Computed values

With r2SCAN, we obtain for a (113)-oriented Zr6S surface in F222 a surface energy per unit area of 1.57 J/m^2.

Calculations on platinum ditelluride (PtTe2) in P-3m1 with r2SCAN+D4 yield a crystal density of 9.91 g/cm3, an energy relative to competing phases of -81 meV/atom and a Fermi-level density of states of 0.40 per eV per atom. When it is measured, the density is 10.16 g/cm³ (moncheite).

Calculations on IrBeB in Pnma with time-dependent r2SCAN yield an energy of the dominant peak in the electron energy-loss spectrum from time-dependent DFT of 26.2 eV.

With r2SCAN, we obtain for BaMg2Bi2 in P-3m1 a volume per atom of 34.3 Å³/atom. As measured, it has a volume of 33.63 Å³/atom (diffraction).

With r2SCAN+U, we obtain for BeAlCrO4 in Pnma a shear modulus of 148 GPa and a Young's modulus of 366 GPa.

Calculations on GeAsPo3 in P2_1/m with r2SCAN yield a crystal density of 8.10 g/cm3, an energy relative to competing phases of 165 meV/atom, a cohesive energy of the solid of 2.53 eV atom⁻¹ and a Fermi-level density of states of 0.43 per eV per atom.

Calculations on tantalum oxytribromide (TaOBr3) in P4_2/m with r2SCAN yield an electronic part of the relative permittivity (εel) of 3.52, a min. optical phonon freq. (Γ point) of 15 cm^-1, a wavenumber of the highest vibrational mode at the Brillouin zone center with TO–LO splitting of 752 cm^-1 and a mean infrared-active phonon frequency of 57 cm^-1.

With Boltzmann equation in PET-MAD, on a structure that the potential relaxed and DFT didn't, we obtain for Zn3BeSe4 in P-4m2 (temperature: 300) a wave-like tunneling fraction of κL at 300 K from the Boltzmann transport equation with a machine learning potential of 0.57 %, a Γ_4ph/Γ_total of heat-carrying modes (300 K, BTE, ML potential) of 9.5 %, a thermal-conductivity-weighted median phonon mean free path at 300 K from the BTE with a machine-learning interatomic potential of 165.5 nm, a κph(300 K) along a from Boltzmann transport with a machine-learned force field of 17.31 W m-1 K-1, a BTE-calculated LTC along the b axis at 300 K using a machine-learning force field (MLFF) of 17.31 W m-1 K-1 and a κph ∥ c (300 K, BTE, ML potential) of 14.04 W m-1 K-1.

With HSE06, we obtain for Cs4B6Bi5Sb6 in F23 a magnetic moment per atom of 0.00 μB/atom.

With r2SCAN+U, we obtain for Mg2Ni3O8 in P6_3mc a shear modulus of 68 GPa and a Young's modulus of 178 GPa.

With r2SCAN, of the electrons alone, at long wavelengths, we obtain for Sr4Be2Al6O3(BO3)8 in R32 a refractive index anisotropy (Δn) of 0.088 and an index of refraction of 1.523.

With r2SCAN+U, we obtain for bismuth nickelate (BiNiO3) in P-1 a volume per atom of 11.8 Å³/atom.

Calculations on K4MgP14 in P-1 with LAK yield an E_form of -0.46 eV atom⁻¹.

Calculations on PbBiCuSnSe4 in R3m (carriers: holes, per-atom: 0.05) with r2SCAN yield a r2SCAN superconducting transition temperature at a doping of 0.05 holes per atom of 0.1 K, a superconducting critical temperature Tc at a hole doping of 0.05 per atom (anisotropic theory, r2SCAN) of 0.2 K, an e-ph coupling parameter for 0.05 doped holes per atom using the r²SCAN functional of 0.35 and an Allen–Dynes log-average phonon frequency (0.05 holes/atom, r2SCAN) of 8.6 meV.

With r2SCAN+U, we obtain for Rb4FeCrO8 in Cm an E_form of -1.72 eV atom⁻¹.

With r2SCAN+rVV10, we obtain for KMn2Bi2 in I4/mmm a largest site-resolved magnetic moment of 4.20 μ_B, a magnetisation μ0M of 0.00 T, a magnitude of the spin polarisation P at the Fermi energy of 0.00 % and an E(lowest non-FM order) − E(FM) of -87 meV per magnetic atom.